[r2SCAN+rVV10] Co2Au2Se5 (P21/m, monoclinic): formation energy = -0.20 eV/atom
[DFT (r2SCAN)] Rh3Si5 (C2/m, monoclinic), without spin polarization: calculated band gap Eg = 0.00 eV
[DFT (r2SCAN)] alpha-quartz SiO2 (P3121): mean atomic volume = 12.7 Å^3/atom [lab value: volume = 12.56 Å³/atom (diffraction)]
[DFT (r2SCAN)] Ni12AlO26 (0001) (R-3, rhombohedral): surface energy γ = 0.05 J m⁻²
[DFT (r2SCAN)] SrCa2C3O (Pnma, orthorhombic): calculated band gap Eg = 1.09 eV
[hybrid DFT (HSE06)] Li5AlS4 (Pnma): calculated Eg (direct) = 4.23 eV
[DFT (r2SCAN)] TiNbNi2 (R3m): maximum local moment m_max = 0.71 μ_B, magnitude of the spin polarisation of the Fermi-level density of states = 5 %
[DFT (r2SCAN)] AgP2 (P21/c): elastic shear modulus = 29 GPa, tensile modulus = 78 GPa
[r2SCAN+rVV10] CsMoO3F (P4bm), (111) surface: surface energy γ = 0.52 J m⁻²
[hybrid DFT (HSE06)] Mn2SiO6 (Pnnm): mean atomic volume = 8.6 Å^3/atom
[DFT (r2SCAN)] CaNi5H7 (P63mc, hexagonal): mean atomic volume = 8.0 Å^3/atom
[r2SCAN+U, by a search for non-collinear orders] Mg2Fe3SbO9 (P63/mcm, hexagonal): total magnetization from a noncollinear calculation = 0.00 μB per formula unit
[DFT-PBEsol] Fe3Ni2 (C2/m): elastic shear modulus = 80 GPa, tensile modulus = 212 GPa [lab value: Fe0.60Ni0.40 (alloy, Fm-3m): shear modulus = 72 GPa (paramagnetic-state modulus)]
[r2SCAN+rVV10] Cu5InSe4 (Pmc21, orthorhombic): calculated density = 6.40 g/cm³, decomposition energy ΔEd (compound minus competing phases) = 38 meV per atom, energy of cohesion = 3.68 eV/atom, DOS at EF = 0.01 per eV per atom
[r2SCAN+rVV10] Pt4CuSb3 (P1, triclinic): calculated density = 13.51 g/cm³, decomposition energy ΔEd (compound minus competing phases) = 181 meV per atom, energy of cohesion = 4.81 eV/atom, DOS at EF = 0.42 per eV per atom
[DFT (r2SCAN)] Cu2BeO4 (Fd-3m): calculated density = 5.46 g/cm³, decomposition energy ΔEd (compound minus competing phases) = 108 meV per atom, energy of cohesion = 4.47 eV/atom
[r2SCAN+rVV10] AgAuCF6 (P-1, triclinic): magnetic moment = 0.00 μB per atom
[DFT (r2SCAN)] TiNb2Mn4Al (P4/mmm): elastic shear modulus = 54 GPa, tensile modulus = 137 GPa
[r2SCAN+U] MnFeO3 (Cc, monoclinic): calculated density = 5.16 g/cm³, decomposition energy ΔEd (compound minus competing phases) = 32 meV per atom [lab value: MnFeO3 (bixbyite, Ia-3): density = 5.032 g/cm³ (X-ray)]
[DFT (r2SCAN)] CrNiSi2 (P21): formation energy = -0.25 eV/atom
[DFT (r2SCAN)] ZnAl2B2ON4 (P21, monoclinic): formation energy = -1.45 eV/atom
[DFT (r2SCAN)] MgBeSi (F-43m, cubic): compression modulus = 81 GPa
[r2SCAN+U+rVV10] Hg2MnF6 (P-1, triclinic): calculated density = 7.08 g/cm³, decomposition energy ΔEd (compound minus competing phases) = 49 meV per atom
[DFT (r2SCAN)] Mo2CoSn (Pnma): calculated density = 9.49 g/cm³, decomposition energy ΔEd (compound minus competing phases) = 90 meV per atom, energy of cohesion = 4.72 eV/atom, DOS at EF = 0.40 per eV per atom
[DFT (r2SCAN)] BiPO4 (I41/a, tetragonal): formation energy = -2.04 eV/atom [lab value: BiPO4 (monoclinic, P21/c): formation enthalpy = -1173 kJ/mol]
[r2SCAN+rVV10] HfTi2Nb5Se12 (P321, trigonal): formation energy = -1.21 eV/atom
[DFT (r2SCAN)] YFeOs (Pnma, orthorhombic): calculated density = 10.11 g/cm³, decomposition energy ΔEd (compound minus competing phases) = 179 meV per atom, energy of cohesion = 5.70 eV/atom, DOS at EF = 0.70 per eV per atom
[r2SCAN+U] CaFe8In4V2O24 (C2, monoclinic): calculated density = 4.84 g/cm³, decomposition energy ΔEd (compound minus competing phases) = 227 meV per atom
[r2SCAN+U] Ni3HfO5 (P21/c): magnetic moment = 0.00 μB per atom
[DFT (r2SCAN)] SrZr2VN5 (P63/mmc, hexagonal): calculated density = 5.66 g/cm³, decomposition energy ΔEd (compound minus competing phases) = 221 meV per atom, energy of cohesion = 5.96 eV/atom, DOS at EF = 0.13 per eV per atom
[r2SCAN+U] La2NiMnO6 (P-62c, hexagonal): magnetic moment = 0.00 μB per atom [lab value: La2NiMnO6 (P21/c): net moment = 0.495 μB/atom (roughly, at 5 K, from the saturation magnetisation, on a polycrystal)]
[DFT (r2SCAN)] Ti5Ge (C2/m, monoclinic) (remark: the magnetic order is undecided): magnetic moment = 0.00 μB per atom